DFT (r2SCAN) predicts that cubic intermetallic La<sub>3</sub>Cu<sub>3</sub>Bi<sub>4</sub> (space group I-43d, No. 220) has a lattice parameter along the a axis of 10.08 Å. Measurements on La3Cu3Bi4 (I-43d) find a = 9.97 Å.
DFT (r2SCAN) gives K incorporated on the Cs sublattice in tetragonal Cs<sub>2</sub>NbClI<sub>5</sub> (space group I4mm, No. 107) (with 12.5% potassium) a lattice parameter along the a axis of 8.283 Å, a cell parameter along the c axis of 11.13 Å, an average of the 12 shortest interatomic distances from the doping site of 4.037 Å and a ΔV<sub>atom</sub>/V<sub>atom</sub> of -0.864 %.
DFT (r2SCAN) gives tetragonal intermetallic TaIr<sub>2</sub>Cu (space group P4/mmm, No. 123) a lattice parameter along the a axis of 3.998 Å and a cell parameter along the c axis of 3.591 Å.
DFT (r2SCAN) gives tetragonal Sr<sub>2</sub>Pd<sub>3</sub>ZnSi<sub>4</sub> (strontium palladium zinc silicide) (space group P-4m2, No. 115) a lattice parameter along the a axis of 4.271 Å and a cell parameter along the c axis of 10.17 Å.
DFT (PBEsol) gives hexagonal intermetallic Sc<sub>2</sub>Fe<sub>3</sub>Al (space group P6<sub>3</sub>/mmc, No. 194) a lattice parameter along the a axis of 4.949 Å, a cell parameter along the c axis of 7.985 Å, a ρ<sub>calc</sub> of 5.578 g cm⁻³, an average nearest-neighbour interatomic distance of 2.553 Å and a closest atom–atom distance of 2.361 Å.
DFT (r2SCAN) predicts that La incorporated on the W sublattice (site 2 of 2) in monoclinic tungsten trioxide (space group P2<sub>1</sub>/c, No. 14) (1-in-8 replacement) (remark: doubtful) has a lattice parameter along the a axis of 7.893 Å, a cell parameter along the c axis of 10.69 Å and a ΔV<sub>atom</sub>/V<sub>atom</sub> of 5.613 %.
hybrid DFT (HSE06) predicts that Mn incorporated on the Ca sublattice in monoclinic CaAl<sub>2</sub>O<sub>4</sub> (monocalcium aluminate) (space group P2<sub>1</sub>/m, No. 11) (1-in-4 replacement) has a lattice parameter along the a axis of 5.534 Å, a lattice constant b of 3.749 Å, a cell parameter along the c axis of 6.987 Å, an average of the 7 shortest interatomic distances from the doping site of 2.382 Å and a ΔV<sub>atom</sub>/V<sub>atom</sub> of -1.542 %.
DFT (r2SCAN) gives rhombohedral intermetallic IrNi (space group R-3m, No. 166) a lattice parameter along the a axis of 2.653 Å and a cell parameter along the c axis of 12.36 Å.
DFT (r2SCAN) gives cubic Ti<sub>4</sub>P<sub>3</sub> (titanium phosphide) (space group I-43d, No. 220) a lattice parameter along the a axis of 7.412 Å. Measurements on Ti4P3 (I-43d) find a = 7.425 Å (cubic).
DFT (r2SCAN) gives ScAl2 (space group P63/mmc) a lattice parameter along the a axis of 5.331 Å, a cell parameter along the c axis of 8.761 Å, a ρ<sub>calc</sub> of 3.047 g cm⁻³, an average nearest-neighbour interatomic distance of 2.787 Å and a closest atom–atom distance of 2.599 Å. In the lab, ScAl2 (Fd-3m) shows a density of 3.017 g/cm³ (X-ray density).
DFT (PBEsol) predicts that tetragonal KAgF<sub>4</sub> (potassium tetrafluoroargentate(III)) (space group I4/mcm, No. 140) has a lattice parameter along the a axis of 5.906 Å and a cell parameter along the c axis of 11.51 Å. Experimentally, it has a = 5.9, c = 11.15 Å (KBrF4 type, X-ray powder diffraction).
r2SCAN+D3(BJ) gives SnPtS4 (space group P-3m1) a lattice parameter along the a axis of 3.600 Å and a cell parameter along the c axis of 22.07 Å.
DFT (r2SCAN) predicts that As incorporated on the S sublattice (site 1 of 2) in monoclinic Pb<sub>5</sub>S<sub>2</sub>SeTe<sub>2</sub> (space group C2, No. 5) (1-in-6 replacement) has a lattice parameter along the a axis of 7.645 Å, a lattice constant b of 22.16 Å, a cell parameter along the c axis of 4.373 Å, an average of the 6 shortest interatomic distances from the doping site of 2.990 Å and a ΔV<sub>atom</sub>/V<sub>atom</sub> of -0.248 %.
DFT (r2SCAN) predicts that SrMg5Zn2 (space group Immm) has a lattice parameter along the a axis of 4.107 Å, a lattice constant b of 8.428 Å and a cell parameter along the c axis of 10.93 Å.
r2SCAN+rVV10 gives trigonal Ti<sub>2</sub>Mo<sub>2</sub>SeTe<sub>7</sub> (space group P3m1, No. 156) a lattice parameter along the a axis of 3.604 Å and a cell parameter along the c axis of 27.76 Å.
DFT (r2SCAN) predicts that B incorporated on the Si sublattice (site 2 of 2) in monoclinic Ge<sub>4</sub>Si (space group Cm, No. 8) (1-in-6 replacement) has a lattice parameter along the a axis of 13.07 Å, a lattice constant b of 3.928 Å, a cell parameter along the c axis of 9.639 Å, an average of the 4 shortest interatomic distances from the doping site of 2.133 Å and a ΔV<sub>atom</sub>/V<sub>atom</sub> of -2.816 %.
DFT (r2SCAN) gives Ag incorporated on the Ge sublattice in β-molybdenum digermanide (space group I4/mmm, No. 139) (1-in-18 replacement) a lattice parameter along the a axis of 3.317 Å, a cell parameter along the c axis of 8.293 Å, an average of the 10 shortest interatomic distances from the doping site of 2.761 Å and a ΔV<sub>atom</sub>/V<sub>atom</sub> of 1.089 %.
DFT (r2SCAN) gives Ca incorporated on the Yb sublattice in hexagonal intermetallic MgYbGa<sub>4</sub> (space group P-6m2, No. 187) (1-in-6 replacement) a lattice parameter along the a axis of 4.356 Å, a cell parameter along the c axis of 6.946 Å, an average of the 14 shortest interatomic distances from the doping site of 3.164 Å and a ΔV<sub>atom</sub>/V<sub>atom</sub> of 0.486 %.
DFT (r2SCAN) predicts that orthorhombic V<sub>4</sub>ZnAlC<sub>2</sub> (vanadium zinc aluminum carbide) (space group Amm2, No. 38) has a lattice parameter along the a axis of 13.04 Å, a lattice constant b of 2.897 Å, a cell parameter along the c axis of 5.017 Å, a ρ<sub>calc</sub> of 5.609 g cm⁻³, an average nearest-neighbour interatomic distance of 2.181 Å and an average distance from V to its 3 nearest neighbors of 2.002 Å.
DFT (r2SCAN) predicts that Pb incorporated on the In sublattice in monoclinic intermetallic AuCu<sub>3</sub>In (space group C2/c, No. 15) (1-in-6 replacement) has a lattice parameter along the a axis of 6.973 Å, a lattice constant b of 12.82 Å, a cell parameter along the c axis of 4.093 Å, an average of the 13 shortest interatomic distances from the doping site of 2.898 Å and a ΔV<sub>atom</sub>/V<sub>atom</sub> of 1.387 %.
DFT (r2SCAN) predicts that Ge incorporated on the As sublattice (site 3 of 3) in orthorhombic InGa<sub>7</sub>P<sub>2</sub>As<sub>6</sub> (space group Cmm2, No. 35) (1-in-12 replacement) has a lattice parameter along the a axis of 8.003 Å, a lattice constant b of 7.976 Å, a cell parameter along the c axis of 11.42 Å, an average of the 4 shortest interatomic distances from the doping site of 2.434 Å and a ΔV<sub>atom</sub>/V<sub>atom</sub> of 0.113 %.
DFT (r2SCAN) gives Y incorporated on the Au sublattice in tetragonal intermetallic Nb<sub>3</sub>Au<sub>2</sub> (space group I4/mmm, No. 139) (1-in-10 replacement) a lattice parameter along the a axis of 3.408 Å, a cell parameter along the c axis of 15.58 Å, an average of the 14 shortest interatomic distances from the doping site of 3.124 Å and a ΔV<sub>atom</sub>/V<sub>atom</sub> of 2.227 %.
DFT (r2SCAN) predicts that Ag incorporated on the Pt sublattice in hexagonal CaPtP (calcium platinum phosphide) (space group P-6m2, No. 187) (with 12.5% silver) has a lattice parameter along the a axis of 4.069 Å, a cell parameter along the c axis of 4.201 Å, an average of the 3 shortest interatomic distances from the doping site of 2.452 Å and a ΔV<sub>atom</sub>/V<sub>atom</sub> of 0.657 %.
DFT (r2SCAN) predicts that Hf substituting for Ta in Ta2Nb4VN7 (space group P-6m2) (25% Hf) has a lattice parameter along the a axis of 2.933 Å, a cell parameter along the c axis of 19.92 Å, an average of the 6 shortest interatomic distances from the doping site of 2.266 Å and a ΔV<sub>atom</sub>/V<sub>atom</sub> of 0.610 %.